Computed values

monoclinic Co2NiPtCu6 [Pm] by DFT-r2SCAN (remark: doubtful: it includes the strain energy of another functional's geometry) => formation energy per atom 0.02 eV/atom
rhombohedral RbAlBiH [R3m] by DFT-PBEsol => formation energy per atom -0.24 eV/atom
cubic Ba3GeO [Pm-3m] by SevenNet-l3i5 (machine-learned potential) => formation energy per atom -1.30 eV/atom
trigonal TiMoS2TeSe [P3m1], superlattice, 2/2 stacking by mBEEF (remark: doubtful: it includes the strain energy of another functional's geometry) => formation energy per atom -0.81 eV/atom
monoclinic KAuCl4 [C2/c] by DFT-HSE06 => formation energy per atom -0.97 eV/atom [lab value: KAuCl4 (P21/c): formation enthalpy -609 kJ/mol (isoperibol solution calorimetry)]
tetragonal PtPdSi [P4/nmm] by vdW-DF3-opt2 (remark: doubtful: it includes the strain energy of another functional's geometry) => formation energy per atom -0.62 eV/atom
orthorhombic BaLaLuO2 [Pmmn], superlattice, 2/2 stacking by DFT-r2SCAN => formation energy per atom -2.45 eV/atom
orthorhombic RbF [Cmcm] by r2SCAN+rVV10 => formation energy per atom -2.90 eV/atom [lab value: RbF (Fm-3m): formation enthalpy -131.9 kcal/mol (298 K)]
LaNiSnSi [Cmcm] by DFT-PBEsol => formation energy per atom -0.80 eV/atom
In4P2AsSb [I-4] by DFT-HSE06 => formation energy per atom -0.29 eV/atom
hexagonal Ba4Pt2AuZn [P-6m2] by PET-OMat-S (machine-learned potential) => formation energy per atom -0.59 eV/atom
cubic TiS2 [Fd-3m] by DFT-r2SCAN => formation energy per atom -1.50 eV/atom [lab value: TiS2 (P-3m1): formation enthalpy -407 kJ/mol (powder, thermochemical tables of Kubaschewski et al.)]
tetragonal BaMg2AuZn [I4mm] by DFT-PBEsol => formation energy per atom -0.37 eV/atom
trigonal FePdNi4 [P-3m1], superlattice, 2/2 stacking by DFT-PBEsol (remark: doubtful) => formation energy per atom 0.05 eV/atom
rhombohedral AlGaSe2Te [R3m] by rev-vdW-DF2 => formation energy per atom -0.53 eV/atom
ZrTaV2GeSi [P4mm], 1 + 1 superlattice by mBEEF (remark: doubtful: it includes the strain energy of another functional's geometry) => formation energy per atom -0.59 eV/atom